{"compound": "orthorhombic TaNb3In10", "space_group": "Amm2", "system": "(1 3 1) surface, slab: large", "method": "r2SCAN", "r2SCAN-calculated hydrogen adsorption energy ΔE_H [eV]": -0.44, "r2SCAN-calculated nitrogen adsorption energy ΔE_N [eV]": -0.65, "hydrogen adsorption energy minus nitrogen adsorption energy with the r2SCAN meta-GGA functional [eV]": 0.21}
{"compound": "monoclinic Rb2TeO3", "space_group": "P21/c", "system": "(1 0 0) surface, against: Si", "method": "r²SCAN+rVV10", "depth of the valence band maximum below the vacuum level in semilocal DFT [eV]": 4.50, "electron affinity at the semilocal level [eV]": 0.28}
{"compound": "orthorhombic SrNiIn4", "space_group": "Cmcm", "system": "(1 1 0) surface, spin-paired calculation", "method": "r2SCAN", "γ_surf [J/m2]": 0.8}
{"compound": "trigonal Hf2Nb2Ge2C3", "space_group": "P-3m1", "method": "r2SCAN", "volume per atom [A^3/atom]": 14}
{"compound": "monoclinic Nb5V7O30", "space_group": "Pm", "method": "DD-r²SCANH with spin-orbit coupling", "Eg^dir − Eg (DD-r2SCANH) [eV]": 0.26}
{"compound": "monoclinic Na2Ti6O13", "space_group": "C2/m", "experimental value": "volume = 12.20 Å³/atom (diffraction)", "method": "HSE06", "volume per atom [A^3/atom]": 12}
{"compound": "tetragonal NbNi5Zn2Sb2", "space_group": "I4/mmm", "method": "r2SCAN", "shear elastic modulus [GPa]": 35, "Young modulus [GPa]": 95}
{"compound": "orthorhombic Ca9In10Si12O48", "space_group": "F222", "method": "r2SCAN", "formation energy per atom [eV atom⁻¹]": -2.8}
{"compound": "triclinic NaLa23V7O44(PO4)", "space_group": "P1", "method": "HSE06", "remark": "the magnetic order is undecided", "net spin moment [μB per atom]": 0.2}
{"compound": "rhombohedral Li4Ni9O11", "space_group": "R-3m", "method": "r²SCAN+U+rVV10", "remark": "the magnetic order is undecided", "largest atomic magnetic moment [μ_B]": 1.68, "spontaneous magnetization [T]": 0.11, "lowest energy among non-FM spin configurations, referenced to FM [meV per magnetic atom]": -85}
{"compound": "triclinic Li6Zn6V5SbO24", "space_group": "P1", "system": "neutral O monovacancy", "method": "PBEsol", "vacancy-induced change in total magnetic moment [μ_B]": 0.00}
{"compound": "monoclinic CuAsF6", "space_group": "C2/m", "system": "(1 0 -2) surface", "method": "r2SCAN", "work function [eV]": 6.2}
{"compound": "BeSiAs2", "space_group": "Pca21", "method": "r²SCAN+rVV10", "density [g/cm^3]": 4.13, "ΔE vs. competing phases [meV atom⁻¹]": 5, "crystal binding energy relative to isolated atoms [eV atom⁻¹]": 4.00}
{"compound": "triclinic K6HgPt(HSO3)2(SO3)2Cl4", "space_group": "P1", "method": "r2SCAN", "formation energy per atom [eV atom⁻¹]": -1.6}
{"compound": "rhombohedral NaCa4B3N6", "space_group": "R-3m", "method": "DD-r²SCANH", "Eg^dir − Eg (DD-r2SCANH) [eV]": 0.58}
{"compound": "MgSc2HfTe6", "space_group": "P-31c", "method": "r²SCAN+rVV10", "net spin moment [μB per atom]": 0.0}
{"compound": "hexagonal Pd3Pt3Sn2Si", "space_group": "P-62m", "system": "(10-10) surface", "method": "RPBE", "remark": "on (10−10), nearest to Pd and Sn", "dissociative adsorption barrier of gas-phase CO2 (RPBE) [eV]": 1.93, "ETS for CO2 dissociation in RPBE [eV]": 1.93, "E_ads(dissociated CO2, adjacent fragments, RPBE) [eV]": 1.05}
{"compound": "tetragonal Ru2TaO6", "space_group": "P42/mnm", "method": "r2SCAN", "bulk modulus [GPa]": 261}
{"compound": "orthorhombic La3Bi5O8I8", "space_group": "Cmm2", "method": "r²SCAN+rVV10", "theoretical band gap Eg [eV]": 2.7}
{"compound": "orthorhombic Mo2NiRu", "space_group": "Pmmn", "system": "(0 1 0) surface, spin-paired calculation", "method": "r2SCAN", "work function [eV]": 4.7}
{"compound": "cubic Ni12Zn4B", "space_group": "Im-3m", "method": "r2SCAN", "density [g/cm^3]": 8.82, "ΔE vs. competing phases [meV atom⁻¹]": 37, "crystal binding energy relative to isolated atoms [eV atom⁻¹]": 4.12, "D(EF) [per eV per atom]": 0.82}
{"compound": "orthorhombic SrScTi3SiN3", "space_group": "Cmcm", "method": "r2SCAN", "remark": "the magnetic order is undecided", "net spin moment [μB per atom]": 0.0}
{"compound": "orthorhombic LaNi3", "space_group": "Pmma", "experimental value": "LaNi3 (R-3m): volume = 15.56 Å³/atom (diffraction)", "method": "r²SCAN+rVV10", "volume per atom [A^3/atom]": 16}
{"compound": "orthorhombic Ir3CdSn4", "space_group": "Pmn21", "method": "LDA", "formation energy per atom [eV atom⁻¹]": -0.1}
{"compound": "rutile-type ZrO2", "system": "interstitial He atom", "method": "r2SCAN", "change in total magnetic moment of the cell on adding one He atom [μ_B]": 0.00}
{"compound": "InVO3", "space_group": "Pnma", "method": "r²SCAN+U", "volume per atom [A^3/atom]": 11}
{"compound": "NaY6Zr2N9", "space_group": "R3m", "method": "r2SCAN", "formation energy per atom [eV atom⁻¹]": -1.8}
{"compound": "cubic Ca3Sc2Si3O12", "space_group": "Ia-3d", "method": "HSE06", "net spin moment [μB per atom]": 0.0}
{"compound": "tetragonal TiVSbO6", "space_group": "P42nm", "method": "r²SCAN+U", "net spin moment [μB per atom]": 0.0}
{"compound": "monoclinic Hf5TaN6", "space_group": "C2/m", "method": "r2SCAN", "density [g/cm^3]": 14.03, "ΔE vs. competing phases [meV atom⁻¹]": 88, "crystal binding energy relative to isolated atoms [eV atom⁻¹]": 7.45, "D(EF) [per eV per atom]": 0.31}
{"compound": "Mg11Cd6InSe6S12", "space_group": "P1", "method": "r2SCAN", "shear elastic modulus [GPa]": 16, "Young modulus [GPa]": 45}
{"compound": "cubic Hg", "space_group": "Fm-3m", "system": "(1 1 1) surface", "method": "r²SCAN+rVV10", "γ_surf [J/m2]": 0.4}